{"compound": "Ag2SiSe3", "space_group": "P21/c", "method": "DFT-HSE06", "lattice constant a [Å]": 6.946, "lattice constant b [Å]": 7.004, "lattice constant c [Å]": 13.95, "density [g/cm³]": 5.334, "mean distance to the nearest neighbour [Å]": 2.402, "β of the conventional cell [°]": 118.1}
{"compound": "SrCa2F6", "space_group": "P-31m", "method": "DFT (LDA)", "remark": "doubtful", "hole mass (harmonic mean over directions) [m_e]": 3.296}
{"compound": "BiCdCsCl₆", "space_group": "P312", "method": "PET-OMAD-S (machine-learned potential)", "volume [Å³/atom]": 35.2}
{"compound": "ordered W₀.₇₅Mo₀.₂₅N", "space_group": "Pm", "method": "DFT-r2SCAN", "remark": "doubtful", "phonon-limited resistivity at 300 K [μΩ cm]": 67.3}
{"compound": "GdCoGe3", "space_group": "Fmm2", "method": "PBEsol+DMFT", "largest lasting moment of a d shell in the paramagnet [μB]": 0.075, "largest instantaneous moment of a d shell [μB]": 1.345, "mass enhancement of the quasiparticles": 1.109}
{"compound": "LaGe5", "space_group": "Immm", "method": "vdW-DF-cx", "remark": "doubtful: it includes the strain energy of another functional's geometry", "energy of formation [eV/atom]": -0.40}
{"compound": "GaP", "method": "DFT-HSE06", "volume [Å³/atom]": 20.4, "experiment": "volume = 20.24 Å³/atom (diffraction)"}
{"compound": "InZn₃LaBa", "space_group": "P3m1", "method": "DFT-PBEsol", "density of states within about 0.4 eV of the Fermi level [states/eV per atom]": 0.728, "shear modulus (Hill average) [GPa]": 16.47, "Young's modulus (Hill average) [GPa]": 43.47, "highest zone-centre vibration of the computed cell [cm⁻¹]": 169.0, "Poisson's ratio (Hill average)": 0.320, "longitudinal speed of sound in a polycrystal [km/s]": 3.146}